We ran HISS on Ti substituting for Ta (next to 7 Al, 5 Cu, 1 Ta and 3 W) in Ta3WCu4Al4 (Cm) (1 in 9) and found that its density of states within about 0.4 eV of the Fermi energy is 0.286 states/eV per atom.

When cesium selenide(010) (Fdd2, no. 43) (4.8 Å thick film) is calculated with HSE06, the computed energy band gap is 2.2 eV.

When Mg<sub>4</sub>BeZnS<sub>4</sub>Se<sub>2</sub> (Amm2, no. 38) is calculated with PBEsol (remark: doubtful: the cell and its end members may not have kept one structure), the excess enthalpy over a mechanical mixture of I4mm Mg<sub>2</sub>ZnS<sub>2</sub>Se and I4mm Mg<sub>2</sub>BeS<sub>2</sub>Se is 1.704 meV per atom.

We ran r2SCAN+SOC on Hf<sub>3</sub>Zn<sub>3</sub>N (Fd-3m, no. 227) (remark: doubtful: it includes the strain energy of another functional's geometry) and found that its ΔH<sub>f</sub> is -0.8 eV atom⁻¹.

We ran N12 on a neutral Ca vacancy (20-fold site) in Ca3Pt6B2Si (C2/m) (36-atom cell, from the pure elements) (remark: doubtful: it includes the strain energy of another functional's geometry) and found that its ΔE<sub>f</sub> is 2.2 eV.

When substitutional P on the C site (P<sub>C</sub>) (next to 3 Mo and 3 Zr) in Zr<sub>2</sub>TiMoC<sub>4</sub> (R3m, no. 160) (site fraction 1/16) is calculated with r2SCAN (remark: doubtful: the cell, or its vacuum, may be too small for this result), the ΔE<sub>sub</sub> is -0.4 eV.

Experiment gives TiCo2Al (Fm-3m) an ordered moment of 0.35 μB (for Co). When Heusler TiCo<sub>2</sub>Al is calculated with PBEsol, the density of states within about 0.4 eV of the Fermi energy is 0.581 states/eV per atom, the spin polarization around the Fermi energy is 38.13 % and the largest local spin magnetic moment μ<sub>spin</sub> is 0.567 μB.

We ran r2SCAN on Zr<sub>3</sub>TaTe<sub>8</sub> (R-3m, no. 166) and found that its density of states within about 0.4 eV of the Fermi energy is 0.400 states/eV per atom.

We ran r2SCAN on a neutral vacant Sr site (Vac<sub>Sr</sub>) in SrBi<sub>2</sub>ZrO<sub>6</sub> (R3, no. 146) (40 atoms per supercell, pure elements as reference) and found that its ΔE<sub>f</sub> is 6.1 eV.

We ran r2SCAN on SnSi<sub>3</sub>(100) (Pmmn, no. 59) (film thickness: 12.1 Å, termination: H) and found that its E<sub>vac</sub> − E<sub>CBM</sub> is 3.5 eV.

We ran r2SCAN+rVV10 on Rb<sub>2</sub>LiCrBr<sub>6</sub> (P-3m1, no. 164) and found that its largest local spin magnetic moment μ<sub>spin</sub> is 2.945 μB.

We ran PBEsol on a (010)-oriented film of Au<sub>2</sub>Ag<sub>6</sub>Sb (thickness: approx. 13 Å, indexing: ordered cell, substitution: Cd for outermost Ag) and found that its density of states within about 0.2 eV of the Fermi energy is 0.337 states/eV per atom.

We ran HSE06 on substitutional P on the N site (P<sub>N</sub>) (site 5 of 8) in YSc<sub>3</sub>Al<sub>4</sub>N<sub>8</sub> (Cm, no. 8) (12.5% P-doped) and found that its average of the 6 shortest interatomic distances from the doping site is 2.847 Å and its volume change per atom is 28.06 %.

We ran HSE06 on Ta<sub>5</sub>VMo<sub>4</sub>(101) (P4/mmm, no. 123) (9.4 Å thick film) (remark: doubtful: it includes the strain energy of another functional's geometry) and found that its surface energy γ is 3.3 J/m².

We ran HSE12s on a sheet of ZrSeTe and found that its E<sub>vac</sub> − E<sub>CBM</sub> is 5.0 eV.

When substitutional Fe on the Si site (Fe<sub>Si</sub>) in magnesium orthosilicate (P-3m1, no. 164) (site fraction 1/6) is calculated with r2SCAN, the ΔE<sub>sub</sub> is 6.1 eV.

When GaAl<sub>3</sub>P<sub>2</sub>As<sub>2</sub> (Amm2, no. 38) is calculated with r2SCAN, the a-axis lattice constant is 3.941 Å, the unit-cell edge length b is 7.876 Å and the cell parameter along the c axis is 11.14 Å.

When Cd<sub>3</sub>HgS<sub>3</sub>Se(010) (Cm, no. 8) (8.4 Å thick film) is calculated with HSE06, the E<sub>vac</sub> − E<sub>CBM</sub> is 4.1 eV.

When Sc3Pd2NiSn3 (P31m) is calculated with LDA, the density of states within about 0.4 eV of the Fermi energy is 0.411 states/eV per atom.

We ran HSE06 on potassium chromium disulfide(10-10) (P-3m1, no. 164) (9.3 Å thick film) and found that its computed energy band gap is 1.8 eV.

When SrEuMg<sub>2</sub>Bi<sub>4</sub> (Cmcm, no. 63) is calculated with MACE-MPA-0 (machine-learned potential), the ΔH<sub>f</sub> is -0.6 eV atom⁻¹.

We ran PBEsol on substitutional As on the P site (As<sub>P</sub>) (next to 2 Al and 2 B) in GaAl<sub>3</sub>B<sub>2</sub>P<sub>6</sub> (C2, no. 5) (site fraction 1/18) (remark: doubtful: the cell isn't fully relaxed) and found that its ΔE<sub>sub</sub> is 0.4 eV.

When substitutional Sn on the Ge site (Sn<sub>Ge</sub>) (3-fold site) in Ca<sub>3</sub>Pt<sub>2</sub>Rh<sub>2</sub>Ge<sub>4</sub> (C2/m, no. 12) (site fraction 1/12) is calculated with PBEsol, the density of states within about 0.4 eV of the Fermi energy is 0.416 states/eV per atom.

When BaIr<sub>4</sub>Ge<sub>6</sub>(001) (I-42m, no. 121) (9.0 Å thick film) is calculated with PBEsol, the surface energy γ is 1.2 J/m².